Simulation summary

Compound & Symmetry & System & Theory & V/N [Å^3/atom] & experiment \\
\hline
K2RuClBr5 & I4mm & - & vdW-DF2 & 30.6 & - \\
V$_2$CSn MAX phase & - & - & LDA & 12.8 & - \\
NiAu & P4/nmm & at 4 GPa & PBEsol & 13.4 & - \\
Lu$_2$AsBi & R$\bar{3}$m, rhombohedral & - & HISS+SOC & 26.1 & - \\
RhPt2Ga2 & P-3m1 & - & vdW-DF3-opt1 & 15.4 & - \\
Ta$_4$Pt & R$\bar{3}$m, rhombohedral & - & PBEsol & 17.0 & - \\
tungsten disulfide & R$\bar{3}$m, rhombohedral & - & rVV10 & 18.6 & WS2 (R3m): volume 17.74 Å³/atom (diffraction) \\
Ag2InGaSSe3 & P1 & - & PET-OMAD-S (machine-learned potential) & 24.8 & - \\
GaB$_2$As$_2$Sb & P3m1, trigonal & - & HSE06 & 18.0 & - \\
Ru$_2$PtNi & Cmmm, orthorhombic & - & PBEsol & 13.2 & - \\
Cu$_2$In & Fd$\bar{3}$m, cubic & - & MACE-MPA-0 (machine-learned potential) & 15.5 & - \\
Ga$_2$AlP$_2$As & P3m1, trigonal & - & r2SCAN+D3(BJ) & 21.1 & - \\
Mg$_6$Bi$_2$N & Fm$\bar{3}$m, cubic & - & HSEsol+SOC & 20.1 & - \\
Rb$_2$KRhF$_6$ & Fm$\bar{3}$m, cubic & - & HSE06 & 18.1 & volume 17.48 Å³/atom (diffraction) \\
NaHgSbSe$_4$ & I$\bar{4}$, tetragonal & - & r²SCAN & 33.2 & - \\
Fr2PI5 & I4mm & - & BEEF-vdW & 54.3 & - \\
BaPtIn$_3$ & I4mm, tetragonal & - & PBEsol & 26.3 & - \\
Y2PtAu & Amm2 & - & BEEF-vdW & 23.5 & - \\
ordered ZnS$_{0.25}$Se$_{0.75}$ & I$\bar{4}$2m, tetragonal & - & r²SCAN & 21.9 & - \\
Sn3Ge2Si & Imm2 & - & GFN1-xTB (tight binding) & 27.8 & - \\
Cu$_6$SnMoSe$_4$S$_4$ & Imm2, orthorhombic & - & PBEsol & 20.5 & - \\
Cs$_2$PdCuCl$_6$ & I4/mmm, tetragonal & - & r²SCAN & 25.7 & - \\
Au2HgSnSSe3 & Cm & - & r²SCAN & 27.1 & - \\
Y2ScNa3O6 & No. 12 & - & r²SCAN & 13.1 & - \\